Simulation summary

hexagonal mercury oxide, (0001) in-plane biaxial strain of +1.5% by LDA => cell volume per atom 15.6 Å3/atom; vs experiment: unstrained HgO (Imm2): volume 16.13 Å³/atom (diffraction)
Ta2W2CN3 in No. 44 by r²SCAN => cell volume per atom 10.6 Å3/atom
GaTe, sheet, on the lattice of GaSe by HSE06@PBE => calculated minimum vertical band gap 2.957 eV
Sr4CuCrO6 in No. 63 by PBE+U => ΔH_f -2.51 eV atom⁻¹
Fe2PtNi in No. 65 by PBEsol => cell volume per atom 12.2 Å3/atom
WHf3Te8 in No. 44 by rev-vdW-DF2 => density 8.371 g/cm³, mean nearest-neighbour distance 2.837 Å, lattice constant a 3.776 Å, cell length b 27.79 Å, cell length c 6.579 Å, mean bond length between the Hf site and its 6 nearest neighbours 2.883 Å
SrCd in Pm-3m by r²SCAN => cell volume per atom 32.8 Å3/atom; vs experiment: volume 32.07 Å³/atom (diffraction)
D022 NbPd3 in I4/mmm, +1.6% biaxial strain in the (100) plane by r²SCAN => cell length c 8.157 Å, density 11.05 g/cm³, mean nearest-neighbour distance 2.756 Å, shortest bond length from Nb to its first coordination sphere 2.756 Å, longest Nb bond length in the first coordination shell 2.854 Å, out-of-plane strain ε_⊥ for the (100) orientation -2.010 %; vs experiment: unstrained NbPd3 (I4/mmm): a = 3.87, c = 7.96 Å (diffraction)